Compound  Space group  Case  Theory  Remark  Result  measured
tetragonal GeSiC<sub>2</sub>  P-4m2  -  DFT-PBEsol  -  average electron effective mass 0.30 mₑ  -
Tl3BiSe3  R3m  -  SevenNet-l3i5 (machine-learned potential)  -  V/N 33 Å^3/atom  -
orthorhombic Ag<sub>3</sub>Cu<sub>3</sub>Sb<sub>2</sub>  Pmm2  -  DFT-PBE  -  V/N 18 Å^3/atom  -
AgAlO2  R3m  at 3 GPa  DFT (LDA)  -  average electron effective mass 0.36 mₑ  -
tetragonal bismuth oxybromide  -  -  DFT (LDA)  -  V/N 20 Å^3/atom  volume = 20.64 Å³/atom (diffraction)
trigonal Al<sub>2</sub>AsBi  P3m1  -  PW91  -  computed electronic band gap 0.0 eV  -
tetragonal HfZrN<sub>2</sub>  P4/mmm  -  SevenNet-0 (machine-learned potential)  without LO-TO splitting  highest optical phonon frequency at Γ 370 cm-1  -
LiCl  Pm-3m  -  DFT (LDA)  -  E − E(I4/mmm) 207.2 meV atom⁻¹  -
hexagonal WTiSi<sub>2</sub>  P-6m2  -  PW91  -  density of states within about 0.2 eV of the Fermi energy 0.456 states/eV per atom; average v<sub>F</sub> 4.273 10⁵ m/s  -
cubic perovskite cesium germanium iodide  -  -  DFT-PBEsol  -  V/N 40 Å^3/atom  CsGeI3 (R3m): volume = 42.79 Å³/atom (293 K, diffraction)
monoclinic RuPtNi<sub>2</sub>Si<sub>4</sub>  Pm  -  DFT-PBEsol  -  density of states within about 0.2 eV of the Fermi energy 0.356 states/eV per atom  -
HfZr3O8  P-4m2  -2.4% biaxial strain in the (001) plane  rSCAN  -  computed direct gap E<sub>g</sub>,dir 4.855 eV  -